Ba3CaN2O [#123] was studied in MACE-MPA-0 (machine-learned potential), where its modulus of rigidity (Hill average) equals 22.31 GPa, its isotropic Young's modulus in the Voigt–Reuss–Hill (VRH) scheme equals 58.05 GPa, its C11 equals 73.80 GPa, its C12 equals 24.53 GPa, its C13 equals 37.80 GPa and its C33 equals 101.5 GPa. anti-Ruddlesden-Popper Sr4Sb2O [I4/mmm] was studied in MACE-MPA-0 (machine-learned potential), where its modulus of rigidity (Hill average) equals 26.60 GPa, its isotropic Young's modulus in the Voigt–Reuss–Hill (VRH) scheme equals 65.66 GPa, its C11 equals 81.15 GPa, its C12 equals 19.93 GPa, its C13 equals 22.47 GPa and its C33 equals 78.48 GPa. rhombohedral germanium monotelluride was studied in LDA, where its modulus of rigidity (Hill average) equals 34.95 GPa, its isotropic Young's modulus in the Voigt–Reuss–Hill (VRH) scheme equals 84.50 GPa, its C11 equals 113.3 GPa, its C12 equals 20.70 GPa and its C13 equals 29.08 GPa. Experimentally, GeTe (R3m) has a shear modulus of 23.4 GPa (ultrasonic pulse-echo time of flight) and a Young's modulus of 50.9 GPa (resonant ultrasound spectroscopy at room temperature). Within MACE-MPA-0 (machine-learned potential), gallium(III) phosphide [#194] is found to have a modulus of rigidity (Hill average) of 29.50 GPa, an isotropic Young's modulus in the Voigt–Reuss–Hill (VRH) scheme of 80.01 GPa, a total energy per atom referenced to the zinc-blende (B3) structure of 406.4 meV/atom, a Poisson's ratio (Hill) of 0.356, a v_L (polycrystal) of 5.192 km/s and an isotropic aggregate V_S of 2.454 km/s. Experiment gives GaP (F-43m) a shear modulus of 56.5 GPa, a Young's modulus of 140 GPa, a Poisson's ratio of 0.31 (single crystal), a longitudinal speed of sound of 6.32 km/s (298 K) and a transverse speed of sound of 3.75 km/s. zinc-blende Si0.5Ge0.5 was studied in PET-OMat-S (machine-learned potential), where its modulus of rigidity (Hill average) equals 53.24 GPa, its isotropic Young's modulus in the Voigt–Reuss–Hill (VRH) scheme equals 128.3 GPa and its total-energy difference E − E_Imm2 equals 9.71 meV/atom. Within SevenNet-0+D3(BJ) (machine-learned potential), ordered Cd0.5Zn0.5Cl2 [#10] is found to have a modulus of rigidity (Hill average) of 9.90 GPa, an isotropic Young's modulus in the Voigt–Reuss–Hill (VRH) scheme of 25.63 GPa and a Poisson's ratio (Hill) of 0.294. Within LDA, ordered ZnS0.5Te0.5 [#160] is found to have a modulus of rigidity (Hill average) of 29.87 GPa, an isotropic Young's modulus in the Voigt–Reuss–Hill (VRH) scheme of 77.84 GPa, a C11 of 111.2 GPa, a C12 of 43.47 GPa and a C13 of 39.54 GPa. PdCu3As2 [P-4m2] was studied in MACE-MPA-0 (machine-learned potential), where its modulus of rigidity (Hill average) equals 15.07 GPa, its isotropic Young's modulus in the Voigt–Reuss–Hill (VRH) scheme equals 43.21 GPa, its C11 equals 133.9 GPa, its C12 equals 90.50 GPa, its C13 equals 92.93 GPa and its C33 equals 164.6 GPa. Within MACE-MPA-0 (machine-learned potential), ordered Mg0.75Zn0.25O [#221] is found to have a modulus of rigidity (Hill average) of 99.90 GPa, an isotropic Young's modulus in the Voigt–Reuss–Hill (VRH) scheme of 247.1 GPa, a C11 of 257.6 GPa, a C12 of 106.0 GPa, a C44 of 120.1 GPa and a Poisson's ratio (Hill) of 0.237. Within PET-OMat-S (machine-learned potential), the Ti-Ru-Rh-Al compound Ti3Ru5RhAl3 [#99] is found to have a modulus of rigidity (Hill average) of 100.6 GPa, an isotropic Young's modulus in the Voigt–Reuss–Hill (VRH) scheme of 257.9 GPa, a C11 of 343.2 GPa, a C12 of 127.0 GPa, a C13 of 119.8 GPa and a C33 of 353.5 GPa. AlSb [F-43m] was studied in RPBE, where its modulus of rigidity (Hill average) equals 30.57 GPa, its isotropic Young's modulus in the Voigt–Reuss–Hill (VRH) scheme equals 75.61 GPa and its relative energy vs. the wurtzite polymorph equals -7.97 meV/atom. Measurements on AlSb (F-43m) find a shear modulus of 31.1 GPa (zincblende, isotropic polycrystal average) and a Young's modulus of 79.4 GPa (zincblende, isotropic polycrystal average). ordered InP0.875As0.125 [#8] was studied in PET-MAD-S 1.6 (machine-learned potential), where its modulus of rigidity (Hill average) equals 29.01 GPa, its isotropic Young's modulus in the Voigt–Reuss–Hill (VRH) scheme equals 75.51 GPa, its Poisson's ratio (Hill) equals 0.302, its estimated Vickers hardness (empirical correlation) equals 4.380 GPa, its v_L (polycrystal) equals 4.602 km/s and its isotropic aggregate V_S equals 2.453 km/s. gallium antimonide (using the InSb cell parameters) was studied in PBEsol, where its modulus of rigidity (Hill average) equals 21.38 GPa, its isotropic Young's modulus in the Voigt–Reuss–Hill (VRH) scheme equals 44.88 GPa, its C11 equals 39.88 GPa, its C12 equals 4.97 GPa, its C44 equals 24.49 GPa and its Poisson's ratio (Hill) equals 0.050. Experimentally, unstrained GaSb (cubic, F-43m) has a Young's modulus of 76 GPa (298 K). Experimentally, unstrained GaSb (sphalerite, F-43m) has a Poisson's ratio of 0.3. Experimentally, unstrained GaSb (zincblende, F-43m) has a shear modulus of 35.4 GPa (isotropic polycrystal average). Within PET-OMat-S (machine-learned potential), Sc3YN (scandium yttrium nitride) [#221] is found to have a modulus of rigidity (Hill average) of 23.49 GPa, an isotropic Young's modulus in the Voigt–Reuss–Hill (VRH) scheme of 63.42 GPa, a C11 of 85.86 GPa, a C12 of 62.54 GPa, a C44 of 37.43 GPa and a Poisson's ratio (Hill) of 0.350. HfNbO4 [P21/m] was studied in SevenNet-l3i5 (machine-learned potential) (remark: doubtful: it relaxed to a cell whose proportions differ from the given one's by over 8%), where its modulus of rigidity (Hill average) equals 54.06 GPa, its isotropic Young's modulus in the Voigt–Reuss–Hill (VRH) scheme equals 145.2 GPa, its Poisson's ratio (Hill) equals 0.343, its v_L (polycrystal) equals 5.282 km/s, its isotropic aggregate V_S equals 2.582 km/s and its Θ_D (elastic) equals 383.1 K. sulphotsumoite (Bi3Te2S) was studied in PBE+D3(BJ), where its modulus of rigidity (Hill average) equals 22.29 GPa, its isotropic Young's modulus in the Voigt–Reuss–Hill (VRH) scheme equals 56.23 GPa, its C11 equals 79.56 GPa, its C12 equals 24.30 GPa, its C13 equals 27.83 GPa and its C33 equals 45.63 GPa. aluminum arsenide [#225] (using the SnAs cell parameters) was studied in PET-OMat-S (machine-learned potential), where its modulus of rigidity (Hill average) equals 16.96 GPa, its isotropic Young's modulus in the Voigt–Reuss–Hill (VRH) scheme equals 37.22 GPa, its C11 equals 29.94 GPa, its C12 equals 8.14 GPa and its C44 equals 22.81 GPa. Experimentally, unstrained AlAs (F-43m) has a shear modulus of 44 GPa and a Young's modulus of 116 GPa. Within PET-OMat-S (machine-learned potential), YCd4BiO4 (yttrium cadmium bismuth oxide) [#123] is found to have a modulus of rigidity (Hill average) of 23.15 GPa, an isotropic Young's modulus in the Voigt–Reuss–Hill (VRH) scheme of 62.25 GPa, a C11 of 105.6 GPa, a C12 of 77.68 GPa, a C13 of 44.98 GPa and a C33 of 77.08 GPa. Within PBEsol, ordered In0.5Ga0.5P [#156] is found to have a modulus of rigidity (Hill average) of 39.40 GPa, an isotropic Young's modulus in the Voigt–Reuss–Hill (VRH) scheme of 100.2 GPa, a C11 of 127.1 GPa, a C12 of 48.57 GPa and a C13 of 37.05 GPa. Mg2PBr [#160] was studied in PBE+D3(BJ), where its modulus of rigidity (Hill average) equals 11.39 GPa, its isotropic Young's modulus in the Voigt–Reuss–Hill (VRH) scheme equals 30.55 GPa, its C11 equals 69.77 GPa, its C12 equals 40.50 GPa and its C13 equals 14.73 GPa. Within MACE-MPA-0 (machine-learned potential), the Ru-Cu compound RuCu [#12] is found to have a modulus of rigidity (Hill average) of 72.94 GPa, an isotropic Young's modulus in the Voigt–Reuss–Hill (VRH) scheme of 194.5 GPa, a Poisson's ratio (Hill) of 0.333, a v_L (polycrystal) of 5.268 km/s, an isotropic aggregate V_S of 2.634 km/s and a Θ_D (elastic) of 374.1 K. Within PBEsol, ordered HgS0.5Se0.5 [#156] (remark: doubtful) is found to have a modulus of rigidity (Hill average) of 13.86 GPa, an isotropic Young's modulus in the Voigt–Reuss–Hill (VRH) scheme of 38.34 GPa, a C11 of 73.61 GPa, a C12 of 49.37 GPa, a C13 of 39.66 GPa and a C33 of 87.97 GPa. Within PET-OMat-S (machine-learned potential), HgCdSTe [R3m] is found to have a modulus of rigidity (Hill average) of 13.24 GPa, an isotropic Young's modulus in the Voigt–Reuss–Hill (VRH) scheme of 35.86 GPa, a C11 of 64.65 GPa, a C12 of 30.31 GPa, a C13 of 27.49 GPa and a C33 of 68.00 GPa. Within CHGNet 0.3.0+D3(BJ) (machine-learned potential), magnesium telluride [#225] is found to have a modulus of rigidity (Hill average) of 16.92 GPa, an isotropic Young's modulus in the Voigt–Reuss–Hill (VRH) scheme of 46.55 GPa, a Poisson's ratio (Hill) of 0.375, a v_L (polycrystal) of 4.126 km/s, an isotropic aggregate V_S of 1.843 km/s and a Θ_D (elastic) of 210.8 K. Within SevenNet-0 (machine-learned potential), RuNiSi4 (ruthenium nickel silicide) [#123] is found to have a modulus of rigidity (Hill average) of 13.51 GPa, an isotropic Young's modulus in the Voigt–Reuss–Hill (VRH) scheme of 39.27 GPa, a C11 of 141.7 GPa, a C12 of 126.7 GPa, a C13 of 144.5 GPa and a C33 of 202.1 GPa. Within PET-OMAD-S (machine-learned potential), tungsten triselenide [#191] is found to have a modulus of rigidity (Hill average) of 27.47 GPa, an isotropic Young's modulus in the Voigt–Reuss–Hill (VRH) scheme of 71.96 GPa, a C11 of 124.4 GPa, a C12 of 34.36 GPa, a C13 of 20.96 GPa and a C33 of 168.7 GPa. ordered ZnSe0.5Te0.5 [#156] was studied in MACE-MPA-0 (machine-learned potential), where its modulus of rigidity (Hill average) equals 21.70 GPa, its isotropic Young's modulus in the Voigt–Reuss–Hill (VRH) scheme equals 56.68 GPa, its C11 equals 79.69 GPa, its C12 equals 38.82 GPa, its C13 equals 26.37 GPa and its C33 equals 95.39 GPa. Within SevenNet-l3i5 (machine-learned potential), ordered Ga0.5Al0.5P0.5Sb0.5 [#160] is found to have a modulus of rigidity (Hill average) of 26.45 GPa, an isotropic Young's modulus in the Voigt–Reuss–Hill (VRH) scheme of 68.13 GPa, a C11 of 86.76 GPa, a C12 of 30.58 GPa, a C13 of 37.42 GPa and a C33 of 99.80 GPa. Within PET-OMat-S (machine-learned potential), Pd2Au3Cd2Si3 (palladium gold cadmium silicide) [#10] is found to have a modulus of rigidity (Hill average) of 19.77 GPa and an isotropic Young's modulus in the Voigt–Reuss–Hill (VRH) scheme of 55.78 GPa. indium(III) phosphide was studied in GFN1-xTB (tight binding), where its modulus of rigidity (Hill average) equals 26.00 GPa, its isotropic Young's modulus in the Voigt–Reuss–Hill (VRH) scheme equals 69.19 GPa, its C11 equals 91.42 GPa, its C12 equals 56.31 GPa, its C44 equals 33.84 GPa and its Poisson's ratio (Hill) equals 0.331. As measured, it has a shear modulus of 34 GPa, a Young's modulus of 86 GPa, a C11 of 102.2 GPa (zinc-blende, single crystal, 298 K, average of three measurements, ultrasound velocity), a C12 of 57.6 GPa (single crystal, 298 K), a C44 of 46 GPa (cubic ZnS structure) and a Poisson's ratio of 0.369 (zincblende, 300 K, stress and strain within {111} plane; derived from measured elastic constants, ultrasonic wave velocity). Within SevenNet-0 (machine-learned potential), ordered Ba0.5Sr0.5RuO3 [#123] is found to have a modulus of rigidity (Hill average) of 51.85 GPa, an isotropic Young's modulus in the Voigt–Reuss–Hill (VRH) scheme of 138.6 GPa, a C11 of 191.6 GPa, a C12 of 118.3 GPa, a C13 of 113.8 GPa and a C33 of 199.6 GPa. Within PET-OMAD-S (machine-learned potential), ordered Y3Al0.5Ga0.5N4 [#12] is found to have a modulus of rigidity (Hill average) of 80.38 GPa, an isotropic Young's modulus in the Voigt–Reuss–Hill (VRH) scheme of 208.8 GPa, a Poisson's ratio (Hill) of 0.299, a v_L (polycrystal) of 6.850 km/s, an isotropic aggregate V_S of 3.667 km/s and a Θ_D (elastic) of 520.1 K.